crystal; symmetry; system; functional; remark; result; lab value
MoSeTe; P-3m1; -; LDA; doubtful: it includes the strain energy of another functional's geometry; ΔE relative to the P-6m2 ordered structure (0% unlike pairs) -0.640 meV/atom; -
SrAu2; P6/mmm; -; PET-OMAD-S (machine-learned potential); -; "second-order elastic constant C44 21.59 GPa; Voigt-Reuss-Hill Poisson ratio ν_VRH 0.349; polycrystalline longitudinal sound velocity 2.763 km s⁻¹; aggregate shear-wave velocity VS 1.331 km s⁻¹; elastic-constant Debye temperature TD 153.4 K"; -
rubidium fluoride (RbF); F-43m; -; MACE-MPA-0 (machine-learned potential); -; cell volume per atom 30.9 Å^3/atom; RbF (Fm-3m): volume = 22.43 Å³/atom (diffraction)
CrB-type SrSi; Cmcm; -; PBE; -; electronic DOS in a window of about ±0.2 eV centered on the Fermi energy 0.375 states/eV per atom; -
ZrTa6C7; R-3m; uniaxial [0001] strain of -2%; PBEsol; -; "electronic DOS in a window of about ±0.4 eV centered on the Fermi energy 0.292 states/eV per atom; E_strained − E_unstrained 6.637 meV/atom; longitudinal stress in uniaxial tension (+) or compression (−) -9.520 GPa"; -
TaTiV2O8; Cm; -; r2SCAN; doubtful: it includes the strain energy of another functional's geometry; ΔHf -2.92 eV atom⁻¹; -
Lu2IrNi; Fm-3m; at the lattice parameters of Dy2IrNi; r2SCAN; -; "electronic DOS in a window of about ±0.2 eV centered on the Fermi energy 0.507 states/eV per atom; average vF 6.334 10⁵ m/s; largest local magnetic moment (spin contribution) 0.000 μB"; -
ordered SnS1.5Te0.25Se0.25; Pm; -; r2SCAN+rVV10; doubtful: it includes the strain energy of another functional's geometry; ΔHf -0.49 eV atom⁻¹; -
Mn2TlP3; P-6m2; external pressure of 9 GPa; LDA; -; net spin moment 0.32 μB per atom; -
Fe2AsBr; P-6m2; external pressure of 10 GPa; PBEsol; -; net spin moment 0.93 μB per atom; -
ordered SrZr0.5Ti0.5O3; I4/m; uniaxial [001] strain of +0.5%; r2SCAN; -; cell volume per atom 12.9 Å^3/atom; -
ordered In0.25Ga0.5Al0.25Sb; P1; P1-ordered, unlike-pair fraction 56%; PBEsol; -; ΔHf -0.09 eV atom⁻¹; -